First-principles data

compound  space group  experiment  functional  remark  result
TiNb2Mo  Fm-3m  TiNb2Mo (alloy, Im-3m): Debye temperature = 322 K (calorimetric, T^3 term of low-temperature heat capacity)  r2SCAN meta-GGA  metallic, and in good metals electrons carry most of the heat  electron thermal conductivity k_e at 300 K (WF law) 28 W/(m K); K/G 4.35; longitudinal sound velocity v_L 5.31 km s⁻¹; transverse wave speed c_T 2.23 km s⁻¹; v_m 2.52 km s⁻¹; Debye temperature 291 K; lower limit of lattice thermal conductivity 0.82 W/(m K)
Y2Pd3Cu2  C2/m  -  r2SCAN meta-GGA  -  abs. cross section per particle volume (small sphere in water, 400–700 nm) 19 μm²/μm³; abs. cross section per particle volume (small sphere in water, 700–1350 nm) 5.2 μm²/μm³